DFT results

## Ni2RuTiSi8 [P2/m]
PET-OMat-S (machine-learned potential) results
frequency of the lowest Γ-point optical mode (negative values denote imaginary frequencies): -79.17 cm⁻¹

## NiCoC4 [R-3m]
PET-OMat-S (machine-learned potential) results
frequency of the lowest Γ-point optical mode (negative values denote imaginary frequencies): -74.08 cm⁻¹

## LuRbO2 [R-3m]
PET-MAD-S 1.6+D3(BJ) (machine-learned potential) results
frequency of the lowest Γ-point optical mode (negative values denote imaginary frequencies): 73.05 cm⁻¹

## Ag3Ni3Mo2 [Pm]
PET-OMat-S (machine-learned potential) results
frequency of the lowest Γ-point optical mode (negative values denote imaginary frequencies): 64.93 cm⁻¹

## tungsten disulfide (WS2) [P6_3/mmc], +3% [11-20] uniaxial strain, lateral dimensions fixed
PBE+D3(BJ) results
frequency of the lowest Γ-point optical mode (negative values denote imaginary frequencies): 26.34 cm⁻¹
average high-frequency dielectric constant: 11.74
zero-frequency electronic refractive index (directional average): 3.426
lab value: unstrained WS2 (3R, R3m): electronic permittivity 6.8 (along c, from reflectance at 0.83 um, at liquid-nitrogen temperature); unstrained WS2 (layered, uniaxial, P63/mmc): refractive index 2.44 (at 1550 nm, along c, spectroscopic ellipsometry)

## Zn2MgS2Te [Imm2]
GGA-PBE results
frequency of the lowest Γ-point optical mode (negative values denote imaginary frequencies): 57.91 cm⁻¹

## Ti2CN [P4/mmm], under an applied pressure of 4 GPa
GFN1-xTB (tight binding) results
frequency of the lowest Γ-point optical mode (negative values denote imaginary frequencies): 230.7 cm⁻¹

## Al4N3P [Amm2]
vdW-DF2 results
frequency of the lowest Γ-point optical mode (negative values denote imaginary frequencies): 163.6 cm⁻¹

## ferroelectric LiNbO3 [R3c], +1.6% uniaxial strain along [11-20]
SevenNet-0 (machine-learned potential) results
frequency of the lowest Γ-point optical mode (negative values denote imaginary frequencies): 131.8 cm⁻¹

## Ti2CuRu [P4/mmm]
GGA-PBEsol results
frequency of the lowest Γ-point optical mode (negative values denote imaginary frequencies): 146.4 cm⁻¹

## CuAl2 [P-3m1], +1% [1-100] uniaxial strain
GGA-PBEsol results
frequency of the lowest Γ-point optical mode (negative values denote imaginary frequencies): 159.6 cm⁻¹

## tetragonal zircon bismuth vanadate [I4_1/amd], under an applied pressure of 6 GPa
GGA-PBEsol results
frequency of the lowest Γ-point optical mode (negative values denote imaginary frequencies): -45.20 cm⁻¹
average high-frequency dielectric constant: 5.998
zero-frequency electronic refractive index (directional average): 2.449
linear birefringence (e-ray index minus o-ray index): 0.372
lab value: BiVO4 (phase not stated) at ambient pressure: refractive index 2.45 (single crystal, at 670 nm, mean refractive index)

## Zr2WMoN4 [Cm]
PET-OMAD-S (machine-learned potential) results
frequency of the lowest Γ-point optical mode (negative values denote imaginary frequencies): 141.3 cm⁻¹

## Cs2LiAsBr6 [P4/mmm]
PET-MAD-S 1.6 (machine-learned potential) results
frequency of the lowest Γ-point optical mode (negative values denote imaginary frequencies): -131.6 cm⁻¹

## PdCo4Fe5 [P4/mmm]
MACE-MPA-0 (machine-learned potential) results
frequency of the lowest Γ-point optical mode (negative values denote imaginary frequencies): 76.10 cm⁻¹

## BiMg [P-6m2], -1% biaxial strain parallel to (0001)
PET-OMAD-S (machine-learned potential) results
frequency of the lowest Γ-point optical mode (negative values denote imaginary frequencies): 118.8 cm⁻¹